DFT results

1. GaInRb2As2O (Cm), at 4 GPa: DFT-HSE06 calculated bandgap 1.92 eV
2. Cu3Zn4 (I4/mmm), -3% uniaxial strain along [110]: DFT-HSE06 calculated bandgap 0.00 eV
3. hcp ruthenium metal: BLYP V/N 14.4 Å3/atom; vs expt.: volume = 13.57 Å³/atom (diffraction)
4. LaCr2Si2 (I4/mmm), +1.6% uniaxial strain along [110]: MACE-MPA-0 (machine-learned potential) V/N 18.2 Å3/atom